First-principles data

Ag2AuIn in P4/mmm, on the lattice of Pd2AuIn by r2SCAN+SOC -> theoretical bandgap energy 0.0 eV
Heusler Co$_2$GaMn in Fm$\bar{3}$m, No. 225, +1.5% [111] uniaxial strain by DFT (r2SCAN) -> theoretical bandgap energy 0.0 eV; vs lab value: unstrained Co2GaMn (Fm-3m): band gap = 0 eV (a metal, no gap)
Cu$_4$S$_3$Se$_5$Si$_2$Zn$_2$ in P1, No. 1 by GW (G0W0 from HSE06) -> theoretical bandgap energy 2.2 eV
GeV$_5$ in Cmmm, No. 65, at 10 GPa by DFT-PBEsol -> theoretical bandgap energy 0.0 eV